Simulation summary

We ran HSE06 on Mg3SeTe2 (Cc) and found that its atomic volume is 31 Å³/atom.
We ran r²SCAN on ilmenite-type MgGeO3 (R-3) and found that its harmonic mean of the directional hole effective masses is 1.935 mₑ.
We ran HSE06 on TiCr2MnO8 (Cm) and found that its calculated band gap is 1.6 eV.
We ran DD-PBE0+SOC on a neutral oxygen monovacancy (site 3 of 3) in magnesium metaniobate (P2_1/c) (36-atom cell) and found that its calculated maximum gap around the Fermi energy is 3.790 eV and its calculated energy gap between occupied and unoccupied states is 0.000 eV. In experiments on undoped MgNb2O6 (Pbcn), the optical gap is 4.2 eV (single crystal, 15 K, optical absorption edge).